r²SCAN gives AlCuGeSiP4 (space group Pc, monoclinic) an atomic volume of 18.9 Å³ per atom.
an estimate of Ce³⁺'s light (PBEsol ΔSCF and a learned potential's force constants) predicts that Cs2NaGdH4F2 (space group I4/mmm) has an estimated Ce³⁺ Stokes shift of 0.27 eV and an estimated FWHM of each of the two Ce³⁺ emission bands at 300 K of 304 meV.
r²SCAN+U gives Ir2Ni29O32 (space group Cm, monoclinic) a net magnetization of 0.03 μB/atom.
HSE06 gives TbCsTeCl2 (space group P4/mbm, tetragonal) (remark: 4f levels left out) a theoretical energy band gap of 2.37 eV.
r²SCAN predicts that Sc4MnMgSe8 (space group F-43m, cubic) (remark: the magnetic order is undecided) has a highest magnetic moment on any atom of 4.32 Bohr magnetons, a volume magnetization μ_0M of 0.17 T and a FM stabilisation energy against the most favourable competing order of -5 meV per magnetic atom.
r²SCAN gives L12 SnPt3 a mean specific surface energy of the Wulff polyhedron of 1.48 J/m^2, a flatness of the Wulff construction of 1, a degree of elongation of the equilibrium particle shape of 1, an equilibrium morphology sphericity of 0.95 and a formation energy of a 5 nm nanoparticle of -0.202 eV per atom.
r²SCAN predicts that Tm6Ni16Si7 (space group Fm-3m) has an atomic volume of 13.4 Å³ per atom.
HSE06 predicts that NaLi2Tl3Cu2In2S10 (space group C2) has a theoretical lowest direct bandgap of 1.17 eV and a theoretical band-gap energy (incl. SOC) of 1.18 eV.
r²SCAN gives gamma-Ta2Ba4O9 (space group P6_3/m, hexagonal) a net magnetization of 0.00 μB/atom.
r²SCAN+rVV10 gives Ta2SrN4 (space group Cmcm, orthorhombic) a net magnetization of 0.00 μB/atom.
r²SCAN+rVV10 gives CuThCsPo3 (space group Cmcm, orthorhombic) (elements: metals) (remark: another defect is cheaper) a lowest antisite pair formation energy of 2.01 eV.
r²SCAN+rVV10 predicts that Al4In4NiZnF30 (space group P-1, triclinic) has an E_f of -3.11 eV per atom.
HSE06 gives gadolinium titanium niobate (space group Pna2_1, orthorhombic) a theoretical lowest direct bandgap of 5.14 eV.
r²SCAN+rVV10 predicts that ordered ZnTe0.8Se0.2 (space group P3m1, trigonal) has a ρ of 5.64 g/cm³, a ΔE vs. competing phases of 23 meV/atom and a cohesive energy per atom of 2.68 eV per atom.
r²SCAN gives the (102) surface plane of AlMoWTa (space group Pmmm, orthorhombic) a surface energy per unit area of 2.93 J/m^2.
r²SCAN predicts that the (010) surface plane of Ga2BAs3 (space group Cmc2_1, orthorhombic) has a surface energy per unit area of 0.70 J/m^2.
r²SCAN predicts that RuSbAs (space group P2_1/c, monoclinic) has an atomic volume of 19.1 Å³ per atom.
r²SCAN gives the (0001) surface plane of alpha-yttrium trialuminide an electron work function of 4.02 eV.
HSE06 gives ZrScKO4 (space group P-42_1m, tetragonal) a theoretical energy band gap of 4.90 eV.
r²SCAN predicts that MgSi2O5 (space group Cmme, orthorhombic) has a ρ of 2.27 g/cm³, a ΔE vs. competing phases of 45 meV/atom and a cohesive energy per atom of 6.16 eV per atom.
r²SCAN+rVV10 gives SnTe (space group R-3) an E_f of -0.11 eV per atom. In experiments on SnTe (Fm-3m), the formation enthalpy is -60.6 kJ/mol (give or take 0.043, at 298 K, by mass spectrometry of the vapour).
HSE06 gives Mg2CaSbI3 (space group P-3m1, trigonal) a theoretical lowest direct bandgap of 2.54 eV.
r²SCAN predicts that Pt2YB (space group P6_222, hexagonal) has a bulk modulus B of 171 GPa.
HSE06 predicts that BiAs3O6 (space group Pc, monoclinic) has an E_f of -1.20 eV per atom.
r²SCAN gives lead zirconate (space group Pnma, orthorhombic) a ρ of 8.15 g/cm³, a ΔE vs. competing phases of 46 meV/atom and a cohesive energy per atom of 6.10 eV per atom. Measurements on PbZrO3 (Pbam) find a density of 8.3 g/cm³.
r²SCAN+rVV10 gives Pt2PdLa2Ba (space group P2_1/m, monoclinic) a theoretical energy band gap of 0.00 eV.
r²SCAN predicts that Mo3CrSi8 (space group P4/mmm) has an atomic volume of 13.0 Å³ per atom.
r²SCAN+D4 predicts that the (0001) surface plane of bismuth monoselenide (space group R-3m, rhombohedral) has an electron work function of 5.69 eV.
r²SCAN predicts that AgMg8Cd7Te16 (space group Pm) has a shear modulus of elasticity of 10 GPa and a Young modulus of 28 GPa.
RPBE gives the (0001) surface of Rh2Ir2Cu (space group P-3m1) (slab: large) a DFT-RPBE H2O adsorption energy of -0.11 eV.
r²SCAN predicts that the (110) surface plane of osmium disilicide (space group C2/m, monoclinic) has an electron work function of 5.00 eV.
r²SCAN gives the (100) surface plane of Co15Fe8Ti8 (space group F-43m, cubic) a surface energy per unit area of 2.68 J/m^2.